wurtzite aluminium nitride in P6₃mc, no. 186 by the Bethe-Salpeter equation (on r2SCAN's bands, from G0W0's gap) => calculated energy of the lowest optically active exciton (with E_g from G0W0) 6.18 eV
Sc₂NiRh in Fm-3m, no. 225 by PBE => ΔE_f -0.74 eV per atom
Na₆SnAs in P-6m2, no. 187 by r2SCAN => calculated electronic band gap 0.00 eV
Hg₃Ga in Pm-3m, no. 221 by r2SCAN => ΔE_f 0.11 eV per atom
KLi₂FeF₆ in R3, no. 146 by r2SCAN+U => ΔE_f -2.93 eV per atom
CaMg₃CdB in P-3m1, no. 164 by r2SCAN, from the optical spectrum => plasma frequency ω_p of the free electrons 4.73 eV
TlOCN in Ima2, no. 46 by HSE06 => calculated electronic band gap 3.41 eV
MoS2 in P63/mmc by LDA => magnetic moment 0.00 μB per atom
SrAu₂(SO₄)₄ in C2/c, no. 15 by HSE06 => calculated minimum vertical gap between the valence and conduction bands 3.58 eV
LiBa2ScPb2 in P-4m2 by r2SCAN with spin-orbit coupling => E_inv (r2SCAN, negative for inverted bands) 0.16 eV
HfSiSe in P4/nmm by PET-OMat, on slabs that it relaxed and DFT didn't => average surface energy of the equilibrium crystal shape from slabs relaxed only with a machine-learning potential 0.14 J m-2, area fraction of the dominant facet family in the Wulff shape (slabs relaxed by MLIP only) 92 %, flatness of the equilibrium crystal shape from slabs relaxed only with a machine-learned interatomic potential 24.08, Wulff shape elongation (slabs relaxed with an MLIP only) 1, ECS sphericity from surface slabs optimised with an ML potential alone 0.27
LuCuSe₂ in P3m1, no. 156 by r2SCAN => high-frequency relative permittivity 8.56, frequency of the softest optical mode at the Brillouin-zone center 74 cm⁻¹, highest vibrational frequency 229 cm⁻¹
CsUNbO₆ in P2₁/c, no. 14 by r2SCAN => ρ_calc 5.43 g/cm^3, energy relative to competing phases -21 meV/atom, E_coh 6.32 eV per atom
Ca2Sn in P63/mmc by r2SCAN+rVV10 => volume per atom 29.6 A^3/atom
Cs3Pt2Ge2Cl in Pmmn by r2SCAN+rVV10 => magnetic moment 0.00 μB per atom
LaRu₂AlGe in I4mm, no. 107 by r2SCAN => magnetic moment 0.00 μB per atom
rock-salt BaTe in Fm-3m by r2SCAN => electron effective mass 0.39 m0
LaHgI₃Br₂ in Pm, no. 6 by r2SCAN+rVV10 => magnetic moment 0.00 μB per atom
CsYSe₂ in R-3m, no. 166 by HSE06 => calculated minimum vertical gap between the valence and conduction bands 3.43 eV
NaH in Fm-3m by r2SCAN+rVV10 => ΔE_f -0.30 eV per atom [measured: formation enthalpy -56.3 kJ/mol (at 298 K, from a table of selected values)]
thallous selenite in P6₃, no. 173 by r2SCAN+rVV10 => ΔE_f -0.89 eV per atom
Cs₂SrPbF₆ in I4/m, no. 87 by HSE06 => calculated minimum vertical gap between the valence and conduction bands 6.49 eV
NpTc₃C in Pm-3m, no. 221 by r2SCAN => energy of the lowest non-ferromagnetic order relative to the ferromagnetic state 161 meV per magnetic atom
GeRuTe in P2₁/c, no. 14 by r2SCAN => calculated electronic band gap 0.39 eV
spinel CdSc₂Se₄ by r2SCAN+rVV10 => volume per atom 25.3 A^3/atom
strontium dibromide in Pmn2₁, no. 31 by r2SCAN (remark: without LO-TO splitting) => highest-frequency Γ mode without LO–TO splitting 142 cm⁻¹
Na₂CdO₂ in I4/mmm, no. 139 by DD-r2SCANH with spin-orbit coupling => calculated electronic band gap 3.89 eV
SrPt in P6₃/mmc, no. 194 by PBE => volume per atom 28.2 A^3/atom
Cu₆P₂Se in I4/mmm, no. 139 by PBEsol, Reuss's bound at 300 K => PBEsol-calculated K_Reuss at room temperature 110.9 GPa
CdZnGe₂O₆ in P2₁/c, no. 14 by DD-r2SCANH with spin-orbit coupling => offset of the lowest direct gap above the band gap computed with DD-r²SCANH 0.00 eV
caesium lead fluoride in Amm2, no. 38 by r2SCAN+rVV10 => magnetic moment 0.00 μB per atom
KCu₄In₄ in I4/m, no. 87 by r2SCAN => ρ_calc 6.03 g/cm^3, energy relative to competing phases 168 meV/atom, E_coh 2.86 eV per atom, electronic DOS g(E_F) 0.24 per eV per atom